Calculated properties

double perovskite Ba₂YBiO₆ by GW (G0W0 from PBEsol) => computed electronic band gap 3.45 eV
TaO₂F (P4/mmm, tetragonal) by GW (G0W0 from PBE) => computed electronic band gap 2.91 eV [observed: TaO2F (perovskite-type with empty A site, Pm-3m): band gap = 4.1 eV (powder, diffuse reflectance)]
CdZnCl₄ (C2/m, monoclinic), +2.4% biaxial strain in the (100) plane by optB88-vdW => computed electronic band gap 3.46 eV
GaN (P6₃/mmc, hexagonal) by GW (G0W0 from PBE) => computed electronic band gap 2.41 eV [observed: GaN (phase not stated): band gap = 3.5 eV (direct, at low temperature)]
In₂AlP₂Sb (Imm2, orthorhombic) by HSE06 hybrid DFT => computed electronic band gap 0.95 eV
HfSnO₄ (Pmmn, orthorhombic), at 8 GPa by GLLB-SC => computed electronic band gap 4.31 eV
2H-SnS₂ by r2SCAN meta-GGA => computed electronic band gap 1.76 eV [observed: band gap = 2.1 eV (n-type)]
B1 ZnO, -1.6% biaxial strain in the (001) plane by GGA-PBEsol => computed electronic band gap 0.77 eV [observed: unstrained ZnO (phase not stated): band gap = 3.37 eV (intrinsic ZnO)]